Crystal & Symmetry & Method & Remark & Result & expt. \\
\hline
Ta3NbS6 & P6_322 & Boltzmann equation in the hybrid HSE06 & without scattering by spins, k-mesh untested & lattice thermal conductivity anisotropy ratio κ_max/κ_min at 300 K (BTE, HSE06) 2.54; min. principal κL (300 K, BTE, HSE06) 16.46 W/m·K; average lattice thermal conductivity at 300 K (HSE06) 33.4 W/m·K & - \\
CuCrTeO6 & P4_2nm & Boltzmann equation in the hybrid HSE06 & without scattering by spins & lattice thermal conductivity anisotropy ratio κ_max/κ_min at 300 K (BTE, HSE06) 1.26; min. principal κL (300 K, BTE, HSE06) 26.82 W/m·K; average lattice thermal conductivity at 300 K (HSE06) 29.16 W/m·K & - \\
Ca2MnTiO6 & P2_1/c & Boltzmann equation in the hybrid HSE06 & without scattering by spins & lattice thermal conductivity anisotropy ratio κ_max/κ_min at 300 K (BTE, HSE06) 1.09; min. principal κL (300 K, BTE, HSE06) 6.26 W/m·K; average lattice thermal conductivity at 300 K (HSE06) 6.5 W/m·K & - \\
Mg2VO3 & P-3m1 & Boltzmann equation in the hybrid HSE06 & without scattering by spins & lattice thermal conductivity anisotropy ratio κ_max/κ_min at 300 K (BTE, HSE06) 1.35; min. principal κL (300 K, BTE, HSE06) 23.76 W/m·K; average lattice thermal conductivity at 300 K (HSE06) 29.4 W/m·K & - \\
EuGd2Te4 & P2/m & Boltzmann equation in the hybrid HSE06 & without scattering by spins & lattice thermal conductivity anisotropy ratio κ_max/κ_min at 300 K (BTE, HSE06) 1.74; HSE06 lattice thermal conductivity along the least conductive direction at 300 K 1.72 W/m·K; orientationally averaged κph at T = 300 K from the BTE with HSE06 force constants 2.47 W/m·K & - \\
alpha-trimanganese tetroxide & - & Boltzmann equation in the hybrid HSE06 & without scattering by spins & lattice thermal conductivity anisotropy ratio κ_max/κ_min at 300 K (BTE, HSE06) 1.94; min. principal κL (300 K, BTE, HSE06) 7.95 W/m·K; orientationally averaged κph at T = 300 K from the BTE with HSE06 force constants 12.95 W/m·K; orientation-averaged phonon thermal conductivity at 300 K for a crystallite size of 50 nm, calculated with the HSE06 hybrid functional 6.7 W/m·K & thermal conductivity 7.23 W/(m K) (ceramic, 310.9 K, bulk density 4.21 g/cm3, not fully dense) \\
double perovskite barium manganese tungstate & - & Boltzmann equation in the hybrid HSE06 & without scattering by spins & lattice thermal conductivity anisotropy ratio κ_max/κ_min at 300 K (BTE, HSE06) 1.00; min. principal κL (300 K, BTE, HSE06) 3.79 W/m·K; average lattice thermal conductivity at 300 K (HSE06) 3.79 W/m·K & - \\
AgGe3Te4 & Pm & Boltzmann equation in the hybrid HSE06 & without scattering by electrons; metallic, and in good metals electrons carry most of the heat; the lattice part leaves out scattering by electrons, so may be too high & lattice thermal conductivity anisotropy ratio κ_max/κ_min at 300 K (BTE, HSE06) 2.12; min. principal κL (300 K, BTE, HSE06) 0.53 W/m·K; average lattice thermal conductivity at 300 K (HSE06) 0.847 W/m·K & - \\
Mg3HgTe4 & P-43m & Boltzmann equation in the hybrid HSE06 & - & lattice thermal conductivity anisotropy ratio κ_max/κ_min at 300 K (BTE, HSE06) 1.00; min. principal κL (300 K, BTE, HSE06) 3.01 W/m·K; mode-averaged phonon linewidth normalized by frequency at 300 K with the HSE06 hybrid functional 1.6 %; orientationally averaged κph at T = 300 K from the BTE with HSE06 force constants 3.01 W/m·K & - \\
rock-salt barium monotelluride & - & Boltzmann equation in the hybrid HSE06 & - & lattice thermal conductivity anisotropy ratio κ_max/κ_min at 300 K (BTE, HSE06) 1.00; min. principal κL (300 K, BTE, HSE06) 7.38 W/m·K; mode-averaged phonon linewidth normalized by frequency at 300 K with the HSE06 hybrid functional 1.1 %; orientationally averaged κph at T = 300 K from the BTE with HSE06 force constants 7.38 W/m·K & - \\
MgHg4Te5 & I-4m2 & Boltzmann equation in the hybrid HSE06 & k-mesh untested & lattice thermal conductivity anisotropy ratio κ_max/κ_min at 300 K (BTE, HSE06) 1.29; min. principal κL (300 K, BTE, HSE06) 0.88 W/m·K; average lattice thermal conductivity at 300 K (HSE06) 1.05 W/m·K & - \\
LiCaCrF6 & P-31c & Boltzmann equation in the hybrid HSE06 & without scattering by spins & lattice thermal conductivity anisotropy ratio κ_max/κ_min at 300 K (BTE, HSE06) 1.01; min. principal κL (300 K, BTE, HSE06) 3.74 W/m·K; average lattice thermal conductivity at 300 K (HSE06) 3.8 W/m·K & - \\
Mg2MnWO6 & R3 & Boltzmann equation in the hybrid HSE06 & without scattering by spins & lattice thermal conductivity anisotropy ratio κ_max/κ_min at 300 K (BTE, HSE06) 1.01; min. principal κL (300 K, BTE, HSE06) 5.08 W/m·K; average lattice thermal conductivity at 300 K (HSE06) 5.11 W/m·K & - \\
MgMn2(PO4)2F2 & P-1 & Boltzmann equation in the hybrid HSE06 & without scattering by spins & lattice thermal conductivity anisotropy ratio κ_max/κ_min at 300 K (BTE, HSE06) 2.52; min. principal κL (300 K, BTE, HSE06) 3.82 W/m·K; average lattice thermal conductivity at 300 K (HSE06) 6.73 W/m·K & - \\
Y2GeP & Cmcm & Boltzmann equation in the hybrid HSE06 & without scattering by electrons; metallic, and in good metals electrons carry most of the heat; the lattice part leaves out scattering by electrons, so may be too high & lattice thermal conductivity anisotropy ratio κ_max/κ_min at 300 K (BTE, HSE06) 3.09; min. principal κL (300 K, BTE, HSE06) 4.42 W/m·K; average lattice thermal conductivity at 300 K (HSE06) 10.2 W/m·K & - \\
cobalt dititanate (CoTi2O5) & Cmcm & Boltzmann equation in the hybrid HSE06 & without scattering by spins & lattice thermal conductivity anisotropy ratio κ_max/κ_min at 300 K (BTE, HSE06) 1.16; min. principal κL (300 K, BTE, HSE06) 7.68 W/m·K; average lattice thermal conductivity at 300 K (HSE06) 8.15 W/m·K & thermal conductivity 3.045 W/(m K) (polycrystal, 295 K, transient plane source) \\
rhombohedral iron trifluoride & - & Boltzmann equation in the hybrid HSE06 & without scattering by spins & lattice thermal conductivity anisotropy ratio κ_max/κ_min at 300 K (BTE, HSE06) 1.10; min. principal κL (300 K, BTE, HSE06) 4.78 W/m·K; orientationally averaged κph at T = 300 K from the BTE with HSE06 force constants 4.94 W/m·K & - \\
EuGd2S4 & I-42d & Boltzmann equation in the hybrid HSE06 & without scattering by spins, k-mesh untested & lattice thermal conductivity anisotropy ratio κ_max/κ_min at 300 K (BTE, HSE06) 1.11; HSE06 lattice thermal conductivity along the least conductive direction at 300 K 1.36 W/m·K; orientationally averaged κph at T = 300 K from the BTE with HSE06 force constants 1.46 W/m·K & - \\
ZrOTe & P4/nmm & Boltzmann equation in the hybrid HSE06+D3 & relaxed again to a c axis 8% shorter than its try's & lattice thermal conductivity anisotropy ratio κ_max/κ_min at 300 K (BTE, HSE06) 5.55; off-diagonal fraction κOD/κL at 300 K from phonon Boltzmann transport at the HSE06 level 0.93 %; HSE06 mean relative line width of the phonon modes at 300 K from the Peierls-Boltzmann equation 1.26 %; HSE06 lattice thermal conductivity along the least conductive direction at 300 K 2.81 W/m·K; orientationally averaged κph at T = 300 K from the BTE with HSE06 force constants 11.32 W/m·K & - \\